Calculated properties

| formula | symmetry | system | functional | remark | result | experiment |
|---|---|---|---|---|---|---|
| SnSi3O8 | C2/m | - | PBE | without LO-TO splitting | highest phonon wavenumber at q = 0 (without LO–TO splitting) 847 cm-1 | - |
| MgNi2O4 | Fd-3m | spins ferromagnetic | PBEsol | - | heat of formation -1.39 eV per atom | - |
| Sn2GeSiO8 | C2/m | - | SevenNet-l3i5 (machine-learned potential) | - | Hill shear modulus 112.2 GPa; Hill-averaged Young's modulus 284.9 GPa; Poisson's ratio from the Hill-averaged bulk and shear moduli 0.270; aggregate compressional wave velocity V_P 7.664 km s⁻¹; speed of sound (shear waves, polycrystal) 4.301 km s⁻¹; Debye temperature from elastic constants 648.0 K | - |
| Cd3SSe2 | Cm | - | PBE+D3(BJ) | - | V/N 27.6 Å³/atom | - |
| BiTeCl | P6_3mc | - | r2SCAN+D3(BJ) | - | m_h* (harmonic average over directions) 0.816 m_0 | - |
| AlTaO4 | I-4m2 | - | GW (G0W0 from PBE) | - | calculated smallest direct gap 4.215 eV | - |
| SrSi2 | I4/mmm | - | PBE | - | V/N 28.6 Å³/atom | SrSi2 (P4332): volume = 23.04 Å³/atom (diffraction) |
| In | P63/mmc | started as P63/mmc | PET-OMat-S (machine-learned potential) | - | energy relative to the body-centred cubic (bcc) structure -10.00 meV/atom | - |
| elpasolite Cs2AgSbCl6 | - | - | LDA | - | electron effective mass 0.34 m_0 | - |
| Hf4ZrN5 | R-3m | -1% biaxial strain parallel to (0001) | PET-MAD-S 1.6 (machine-learned potential) | - | elastic strain energy 2.615 meV/atom; mean in-plane normal stress in the tension-positive convention -3.582 GPa | - |
| PbCdSe2 | Pmn21 | - | PET-MAD-S 1.6 (machine-learned potential) | - | V/N 28.3 Å³/atom | - |
| GeSSe | - | sheet, -3% in-plane biaxial strain | PBE | doubtful | elastic strain energy 21.01 meV/atom | - |
| Ga4NPAs2 | R3m | - | PET-OMat-S (machine-learned potential) | - | heat of formation -0.18 eV per atom | - |
| one-dimensional long-period superstructure PdCu3 | P4/mmm | - | r²SCAN | - | DOS near E_F (about ±0.4 eV) 0.268 states/eV per atom | - |
| ScAuGe | P6_3mc | +3% biaxial strain parallel to (11-20) | PET-OMAD-S (machine-learned potential) | - | V/N 18.7 Å³/atom | unstrained ScAuGe (P63mc): volume = 18.34 Å³/atom (diffraction) |
| cubic SrZrO3 | Pm-3m | - | PBE | - | V/N 14.7 Å³/atom | SrZrO3 (Pnma): volume = 13.79 Å³/atom (diffraction) |
| K2PbAs2 | Ibam | lattice parameters set to K2GeAs2 values | PET-OMAD-S (machine-learned potential) | without LO-TO splitting | highest phonon wavenumber at q = 0 (without LO–TO splitting) 216 cm-1 | - |
| Zr4Se7S | - | sheet | PBE | - | E_vac − E_VBM 6.37 eV | - |
| CsHClF | Ima2 | -1.5% biaxial strain in the (010) plane, other dimensions held | PBEsol | without LO-TO splitting | highest phonon wavenumber at q = 0 (without LO–TO splitting) 2336 cm-1 | - |
| InGaTe2 | I4/mcm | - | PBEsol | - | a 8.262 Å; c 6.679 Å; calculated density 6.406 g/cm^3; average nearest-neighbour interatomic distance 2.828 Å; shortest Te–X distance (X in the first shell) 2.657 Å; first-shell Te bond distance (max.) 2.657 Å | - |
| Hg6Se5Te | P3m1 | lattice parameters set to Cd6Se5Te values | SevenNet-0 (machine-learned potential) | - | Hill shear modulus 6.49 GPa; Hill-averaged Young's modulus 18.60 GPa; elastic constant C11 53.92 GPa; elastic constant C12 44.27 GPa; elastic constant C13 38.65 GPa; elastic constant C33 65.09 GPa | - |
| CoAg | P-6m2 | -3.6% uniaxial deformation along [1-100], cell otherwise fixed | WC | - | DOS near E_F (about ±0.2 eV) 1.138 states/eV per atom; average Fermi velocity 3.008 10⁵ m/s; spin polarization P close to the Fermi level -74.84 %; largest local magnetic moment (spin contribution) 1.720 μ_B | - |
| FeNbSe4 | P-6m2 | - | rev-vdW-DF2 | - | heat of formation -0.55 eV per atom | - |
| Ga5AlN6 | Cm | +0.8% biaxial strain parallel to (010) | PBEsol | - | a 10.58 Å; cell parameter along the b axis 3.153 Å; c 9.020 Å; calculated density 5.607 g/cm^3; average nearest-neighbour interatomic distance 1.934 Å; shortest Al–X distance (X in the first shell) 1.903 Å | - |